Simulation summary

| crystal | symmetry | functional | result | experimental value |
|---|---|---|---|---|
| K3NaTa2Nb2O12 | P-4m2, No. 115 | DFT-PBE | crystal density 5.615 g cm⁻³; mean nearest-neighbour distance 2.133 Å; cell length a 5.668 Å; lattice parameter c 8.099 Å; average distance d_avg from K to the 12 nearest atoms 2.850 Å; average distance d_avg from Na to the 12 nearest atoms 2.827 Å | - |
| Mg6SSe2Te3 | Cm, No. 8 | DFT-PBE | crystal density 3.346 g cm⁻³; mean nearest-neighbour distance 2.615 Å; cell length a 16.14 Å; cell length b 4.392 Å; lattice parameter c 10.43 Å; conventional unit cell angle β 105.2 degrees | - |
| GaScO3 | R-3, No. 148 | DFT-PBEsol | crystal density 5.098 g cm⁻³; mean nearest-neighbour distance 1.968 Å; cell length a 5.157 Å; lattice parameter c 13.80 Å; average distance d_avg from Sc to the 6 nearest atoms 2.113 Å | - |
| Ge7SnSi2 | Imm2 | DFT-PBEsol | crystal density 4.855 g cm⁻³; mean nearest-neighbour distance 2.446 Å; cell length a 4.039 Å; cell length b 20.23 Å; lattice parameter c 5.719 Å; average distance d_avg from Si to the 4 nearest atoms 2.462 Å | - |
| LaSc3 | Pm-3m | DFT-PBEsol | crystal density 4.331 g cm⁻³; mean nearest-neighbour distance 3.336 Å; cell length a 4.717 Å; average distance d_avg from La to the 12 nearest atoms 3.336 Å; average distance d_avg from Sc to the 12 nearest atoms 3.336 Å | - |
| AlGa3PAs2Sb | Cm | DFT-PBE | crystal density 4.574 g cm⁻³; mean nearest-neighbour distance 2.472 Å; cell length a 8.216 Å; cell length b 8.209 Å; lattice parameter c 5.799 Å; conventional unit cell angle β 90.03 degrees | - |
| KRbPd3Te4 | Fdd2 | DFT-PBE | crystal density 5.446 g cm⁻³; mean nearest-neighbour distance 2.921 Å; cell length a 6.884 Å; cell length b 11.90 Å; lattice parameter c 28.42 Å; average distance d_avg from Rb to the 15 nearest atoms 3.963 Å | - |
| Be2Cd4ZnHgSe8 | Cm, No. 8 | DFT-PBE | crystal density 5.524 g cm⁻³; mean nearest-neighbour distance 2.443 Å; cell length a 13.75 Å; cell length b 8.275 Å; lattice parameter c 9.965 Å; conventional unit cell angle β 133.6 degrees | - |
| CaCd2C3N6 | C2/m, No. 12 | DFT-PBEsol | crystal density 3.959 g cm⁻³; mean nearest-neighbour distance 1.522 Å; cell length a 6.175 Å; cell length b 10.68 Å; lattice parameter c 5.309 Å; conventional unit cell angle β 112.8 degrees | - |
| Mg2Cd4SSe5 | P3m1, No. 156 | DFT-PBE | crystal density 4.544 g cm⁻³; mean nearest-neighbour distance 2.617 Å; cell length a 4.309 Å; lattice parameter c 21.02 Å; average distance d_avg from Cd to the 4 nearest atoms 2.650 Å | - |
| AlIn3Sb4 | P-43m, No. 215 | DFT-r2SCAN | crystal density 5.292 g cm⁻³; mean nearest-neighbour distance 2.749 Å; cell length a 6.458 Å; average distance d_avg from In to the 4 nearest atoms 2.830 Å; average distance d_avg from Al to the 4 nearest atoms 2.701 Å | - |
| RbTl3Ga4Se4Te4 | C222, No. 21 | DFT-PBEsol | crystal density 6.644 g cm⁻³; mean nearest-neighbour distance 2.717 Å; cell length a 11.45 Å; cell length b 11.80 Å; lattice parameter c 6.676 Å; average distance d_avg from Tl to the 10 nearest atoms 3.455 Å | - |
| Y2GeSiO7 | Cm | DFT-PBEsol | crystal density 4.376 g cm⁻³; mean nearest-neighbour distance 1.783 Å; cell length b 9.043 Å; lattice parameter c 4.846 Å; conventional unit cell angle β 102.0 degrees; average distance d_avg from Y to the 6 nearest atoms 2.260 Å | - |
| LaY2NbO7 | Cmcm, No. 63 | DFT-PBEsol | crystal density 5.894 g cm⁻³; mean nearest-neighbour distance 2.089 Å; cell length a 10.57 Å; cell length b 7.366 Å; lattice parameter c 7.552 Å; average distance d_avg from La to the 4 nearest atoms 2.405 Å | - |
| CuSO4 | Cmcm, No. 63 | DFT-PBEsol | crystal density 4.033 g cm⁻³; mean nearest-neighbour distance 1.561 Å; cell length a 5.215 Å; cell length b 7.786 Å; lattice parameter c 6.475 Å; average distance d_avg from S to the 4 nearest atoms 1.488 Å | CuSO4 (chalcocyanite, Pnma): density = 3.902 g/cm³ (synthetic, from X-ray cell) |
| W2MoGe6 | C222, No. 21 | DFT (LDA) | crystal density 11.38 g cm⁻³; mean nearest-neighbour distance 2.620 Å; cell length a 4.749 Å; cell length b 8.241 Å; lattice parameter c 6.709 Å; average distance d_avg from Ge to the 10 nearest atoms 2.696 Å | - |
| CsLi2AuS2 | C2/m, No. 12 | DFT-PBE | crystal density 3.433 g cm⁻³; mean nearest-neighbour distance 2.534 Å; cell length a 9.729 Å; cell length b 5.896 Å; lattice parameter c 6.879 Å; conventional unit cell angle β 90.07 degrees | - |
| CdHg3Sb4S8Cl4 | Pm, No. 6 | DFT-PBE | crystal density 5.282 g cm⁻³; mean nearest-neighbour distance 2.547 Å; cell length a 8.997 Å; cell length b 4.055 Å; lattice parameter c 13.78 Å; conventional unit cell angle β 90.10 degrees | - |
| Sr2ZrTiO6 | Fm-3m, No. 225 | DFT (LDA) | crystal density 5.407 g cm⁻³; mean nearest-neighbour distance 2.119 Å; cell length a 7.959 Å; average distance d_avg from Ti to the 6 nearest atoms 1.930 Å; average distance d_avg from Zr to the 6 nearest atoms 2.049 Å | - |
| MgCdZn2Si2O8 | C2/m, No. 12 | DFT-r2SCAN | crystal density 5.262 g cm⁻³; mean nearest-neighbour distance 1.799 Å; cell length a 10.03 Å; cell length b 5.871 Å; lattice parameter c 5.868 Å; conventional unit cell angle β 124.4 degrees | - |
| CaZn2Pd3 | P6/mmm, No. 191 | DFT-PBE | crystal density 7.438 g cm⁻³; mean nearest-neighbour distance 2.687 Å; cell length a 5.618 Å; lattice parameter c 4.003 Å; average distance d_avg from Pd to the 6 nearest atoms 2.654 Å; average distance d_avg from Zn to the 6 nearest atoms 2.576 Å | - |
| AgPb | Pm-3m, No. 221 | DFT-r2SCAN | crystal density 10.97 g cm⁻³; mean nearest-neighbour distance 3.141 Å; average distance d_avg from Pb to the 8 nearest atoms 3.141 Å; average distance d_avg from Ag to the 8 nearest atoms 3.141 Å | - |
| HfTi2VO8 | P-1 | DFT-PBEsol | crystal density 5.869 g cm⁻³; mean nearest-neighbour distance 1.939 Å; cell length a 4.634 Å; cell length b 5.502 Å; lattice parameter c 5.505 Å; average distance d_avg from Ti to the 6 nearest atoms 1.963 Å | - |
| BaPbGe2 | C2/m, No. 12 | DFT-r2SCAN | crystal density 7.128 g cm⁻³; mean nearest-neighbour distance 2.993 Å; cell length a 11.96 Å; cell length b 7.117 Å; lattice parameter c 8.900 Å; conventional unit cell angle β 115.3 degrees | - |
| Li4SnO4 | P-1, No. 2 | DFT-PBE | crystal density 3.394 g cm⁻³; mean nearest-neighbour distance 1.975 Å; average distance d_avg from Sn to the 4 nearest atoms 2.016 Å | - |
| Cd2Hg2SeTe3 | Cm, No. 8 | DFT-r2SCAN | crystal density 6.664 g cm⁻³; mean nearest-neighbour distance 2.757 Å; cell length a 16.92 Å; cell length b 4.586 Å; lattice parameter c 7.883 Å; conventional unit cell angle β 117.6 degrees | - |
| PdSbTe | P213, No. 198 | DFT-r2SCAN | crystal density 8.185 g cm⁻³; mean nearest-neighbour distance 2.730 Å; cell length a 6.609 Å; average distance d_avg from Te to the 4 nearest atoms 2.795 Å | a = 6.533 Å |
| Hf2MoWO10 | Pm | DFT-PBEsol | crystal density 5.457 g cm⁻³; mean nearest-neighbour distance 1.838 Å; cell length a 5.983 Å; cell length b 3.507 Å; lattice parameter c 11.56 Å; conventional unit cell angle β 90.24 degrees | - |
| CsTlSnCl6 | F-43m | DFT-PBEsol | crystal density 4.311 g cm⁻³; mean nearest-neighbour distance 2.696 Å; cell length a 10.10 Å; average distance d_avg from Tl to the 12 nearest atoms 3.572 Å; average distance d_avg from Cs to the 12 nearest atoms 3.572 Å | - |
| InGa2Al2As2P3 | Cm | DFT-PBE | crystal density 3.991 g cm⁻³; mean nearest-neighbour distance 2.419 Å; cell length a 13.31 Å; cell length b 4.018 Å; lattice parameter c 9.827 Å; conventional unit cell angle β 119.3 degrees | - |
| Nb3Cd | Pm-3n, No. 223 | DFT-PBEsol | crystal density 9.066 g cm⁻³; mean nearest-neighbour distance 2.694 Å; cell length a 5.233 Å; average distance d_avg from Cd to the 12 nearest atoms 2.925 Å | - |
| HfSn3Se2S6 | C2/m, No. 12 | r²SCAN+D3(BJ) | crystal density 5.142 g cm⁻³; mean nearest-neighbour distance 2.581 Å; cell length a 12.81 Å; cell length b 7.381 Å; lattice parameter c 6.043 Å; conventional unit cell angle β 90.48 degrees | - |